Crystal & Space group & System & experimental value & Functional & Result \\
\hline
UWO6 & R-3 & (01-12) surface & - & band alignment in G0W0 (on r2SCAN's bands) & G₀W₀ ionisation potential (IP) 9.50 eV; EA (G0W0) 5.86 eV \\
Ba$_2$Rh$_5$B$_4$ & Fddd, orthorhombic & (111) slab & - & DFT-r2SCAN & work function 2.58 eV \\
BaAl$_2$Te$_4$ & P4/nbm, tetragonal & - & - & r2SCAN+rVV10 & magnetic moment 0.00 μB per atom \\
Si: silicon with 1 Al added and 3 Si removed, in charge state +1, structure bc3058 & - & - & - & PBEsol & E − E$_{start}$ 0.55 eV \\
Pt$_2$TlSb & P$\bar{6}$m2, hexagonal & - & - & r2SCAN+rVV10 & calculated density 14.36 g/cc; energy relative to the most stable decomposition products 29 meV/atom; cohesive energy of the solid 4.66 eV per atom; electronic density of states at the Fermi level N(E$_F$) 0.40 per eV per atom \\
HfO2: the (−111) surface of monoclinic HfO2 with 3 F and 3 H added, structure 2c4268 & - & - & - & PBEsol & E − E$_{start}$ -1.59 eV \\
EuHfN$_2$ & R$\bar{3}$m, rhombohedral & (0001) slab & - & RPBE & C adsorption energy (RPBE) 3.25 eV \\
CrB-type ThRu & - & - & - & DFT-PBE & magnetic moment 0.00 μB per atom \\
RhPb$_2$ & I4/mcm, tetragonal & - & volume 21.64 Å³/atom (diffraction) & DFT-PBE & atomic volume 22.9 Å^3/atom \\
Ga$_{17}$In$_{19}$N$_{36}$ (4 nm thick) with Be-O defects & - & - & - & HSE06 with charge correction, with the valence edge from PBE+U shifted to HSE06 & E$_t$ − E$_v$ 0.1658 eV \\
rhombohedral zinc thioindate & - & - & band gap 2.86 eV (300 K, direct, allowed, optical) & r2SCAN+rVV10 & computed E$_g$ 0.56 eV \\
Ba$_2$YNbO$_5$(O$_2$) & Cm, monoclinic & - & - & DFT-r2SCAN & atomic volume 14.6 Å^3/atom \\